monoclinic K2NpBr2Cl4 (C2/m); HSE06; calculated least direct gap 3.41 eV
triclinic Sr5La5CuNi4O20 (P1); HSE06; calculated least direct gap 0.67 eV
trigonal CeScBr6 (P-31m); HSE06; calculated least direct gap 3.49 eV
triclinic YAm3Ti4O12 (P1); HSE06; calculated least direct gap 0.21 eV
monoclinic C7H2NBr3 (P21/m); HSE06; calculated least direct gap 4.07 eV; calculated band gap with spin-orbit coupling 3.96 eV
ScTi4Se8 (C2); HSE06; calculated least direct gap 0.76 eV
Cu2SiS3 (Fdd2); HSE06; calculated least direct gap 2.15 eV; calculated band gap with spin-orbit coupling 2.14 eV [observed: Cu2SiS3 (Cc): band gap 2.56 eV (powder)]
orthorhombic CuInHfTe2Se (Cmcm); HSE06; calculated least direct gap 0.47 eV; calculated band gap with spin-orbit coupling 0.41 eV; calculated least direct gap with spin-orbit coupling 0.41 eV